Mo3VS8 in P-6m2, -0.75% biaxial strain in the (0001) plane by rev-vdW-DF2 => volume per atom 17.4 Å3/atom
Ga2TeSe in P63mc, +1.6% biaxial strain in the (0001) plane by rev-vdW-DF2 => volume per atom 28.5 Å3/atom
CsCl-type LaBi by MS0 => volume per atom 32.3 Å3/atom
CS$_{2}$ in #205, under biaxial strain of -0.8% in the (001) plane by SevenNet-l3i5+D3(BJ) (machine-learned potential) => volume per atom 25.8 Å3/atom
LaCoIr in Imma by HSE06 => volume per atom 17.2 Å3/atom
ordered PbS$_{0.75}$Se$_{0.25}$ in #25 by r2SCAN+rVV10 => volume per atom 26.6 Å3/atom
Ga$_{6}$AsP$_{5}$ in #21, ε_[010] = -0.8%, uniaxial by PET-OMat-S (machine-learned potential) => volume per atom 21.3 Å3/atom
TiIrCuAl$_{5}$ in #156, under biaxial strain of +3% in the (0001) plane by PBEsol => volume per atom 15.8 Å3/atom
W in Im-3m, -1.5% uniaxial strain along [111] by PET-OMat-S (machine-learned potential) => volume per atom 16.1 Å3/atom [measured: unstrained W (Im-3m): volume = 15.85 Å³/atom (diffraction)]
anti-Ruddlesden–Popper Ca$_{4}$Bi$_{2}$O by r²SCAN => volume per atom 26.6 Å3/atom
Ga5Al2As3Sb4 in R3m by PBEsol => volume per atom 26.3 Å3/atom
Pd2CuIn4 in C2/m, at 1 GPa by PBEsol => volume per atom 19.2 Å3/atom